DFT results

When As1 La2 O2 P1 Pd1 Pt1 (space group Pmm2, No. 25) is calculated with DFT-PBEsol, the V/N is 17.7 Å^3/atom.

We ran PET-MAD-S 1.6 (machine-learned potential) on Ba2 Ga1 Pd1 Rh1 (space group P4/nmm, No. 129) and found that its V/N is 29.5 Å^3/atom.

We ran r²SCAN+D3(BJ)-ATM on Al1 Ba1 Ga1 (space group P-6m2, No. 187) and found that its V/N is 29.6 Å^3/atom.

When Ta2PtAl3 (space group P63/mmc) is calculated with BLYP, the V/N is 16.2 Å^3/atom.

We ran DFT-PBEsol on Cu2HgGeSTe3 (space group Cm) and found that its V/N is 25.7 Å^3/atom.

We ran DFT-r2SCAN on Ti2WSi2 (space group P4/mbm) and found that its V/N is 14.7 Å^3/atom.

When HfTiGe4 (space group C2/m) is calculated with DFT-PBEsol, the V/N is 16.6 Å^3/atom.

We ran DFT-PBEsol on F6 Ge1 Sr1 (space group P312, No. 149) and found that its V/N is 15.4 Å^3/atom.

In the lab, C1 Mo2 Pr1 Si2 (P4/mmm) shows a volume of 16.01 Å³/atom (295 K, diffraction). We ran DFT-PBEsol on C1 Mo2 Pr1 Si2 (space group P4/mmm, No. 123) and found that its V/N is 15.8 Å^3/atom.

When N1 Ta1 Zr3 (space group Pm-3m, No. 221) is calculated with r²SCAN+SOC, the V/N is 18.1 Å^3/atom.

Experimentally, BaNiO3 (P63/mmc) has a volume of 13.20 Å³/atom (diffraction). We ran DFT-r2SCAN on 2H-BaNiO3 and found that its V/N is 13.2 Å^3/atom.

When Fr1 In1 O2 (space group I-42d, No. 122) is calculated with DFT-HSE06, the V/N is 22.0 Å^3/atom.

When Pd3PtAu2Zn2 (space group I4mm) is calculated with DFT-PBEsol, the V/N is 14.8 Å^3/atom.

When Ru1 Ti2 W1 (space group P4/mmm, No. 123) is calculated with r²SCAN+SOC, the V/N is 15.1 Å^3/atom.

When AuAg2InSn (space group Fmm2) is calculated with DFT-r2SCAN, the V/N is 20.9 Å^3/atom.

We ran r²SCAN+D4 on Ga1 Sb1 (space group Cmc21, No. 36) and found that its V/N is 28.4 Å^3/atom.

When BaAgAuF12 (space group Pmm2) is calculated with r²SCAN+D3(BJ), the V/N is 16.4 Å^3/atom.

We ran DFT-PBEsol on Ir1 Pt12 Rh2 (space group I4/m, No. 87) and found that its V/N is 14.7 Å^3/atom.

When WO3 (P21/c) is measured, the volume is 13.22 Å³/atom (diffraction). We ran SOGGA on WO3 (space group Pm-3m) and found that its V/N is 13.8 Å^3/atom.

We ran DFT-PBEsol on C2 Ge8 Pb1 Si8 Sn1 (space group P1, No. 1) and found that its V/N is 20.0 Å^3/atom.

When Sc3Ti3FeBi2 (space group P-62m) is calculated with DFT (LDA) (remark: doubtful), the V/N is 19.4 Å^3/atom.

We ran GAM on Hf1 P1 Zn1 Zr2 (space group Cmc21, No. 36) (remark: doubtful: it relaxed to a cell whose proportions differ from the given one's by over 8%) and found that its V/N is 19.7 Å^3/atom.

When Be2 Hg1 S6 Zn3 (space group C2, No. 5) is calculated with DFT-r2SCAN, the V/N is 18.5 Å^3/atom.

Measurements on ZnSiO3 (C2/c) find a volume of 11.05 Å³/atom (diffraction). We ran rigid-ion Morse (force field) on ZnSiO3 ilmenite and found that its V/N is 9.1 Å^3/atom.

We ran DFT-HSE06 on Nb1 O4 Sc1 (space group C2/c, No. 15) and found that its V/N is 10.9 Å^3/atom.

When Bi1 Cu4 In2 Sn1 (space group Pmm2, No. 25) is calculated with DFT-r2SCAN, the V/N is 19.1 Å^3/atom.

When As2 Ba3 S8 (space group P-3m1, No. 164) is calculated with DFT-PBEsol, the V/N is 25.9 Å^3/atom.

We ran r²SCAN+D3(BJ) on Pt1 Se8 Sn2 Ta1 (space group Pm, No. 6) and found that its V/N is 24.8 Å^3/atom.

We ran vdW-DF3-opt1 on S4 Sn1 Te2 Ti2 (space group Cm, No. 8) and found that its V/N is 23.7 Å^3/atom.

When P2 Sr3 (space group P-3m1, No. 164) is calculated with PET-OMAD-S (machine-learned potential), the V/N is 29.6 Å^3/atom.

We ran rev-vdW-DF2 on Bi1 Ca1 F1 Se2 (space group P4/nmm, No. 129) and found that its V/N is 23.9 Å^3/atom.

We ran PET-MAD-S 1.6 (machine-learned potential) on Mo2 Nb3 W2 (space group Fmmm, No. 69) and found that its V/N is 16.8 Å^3/atom.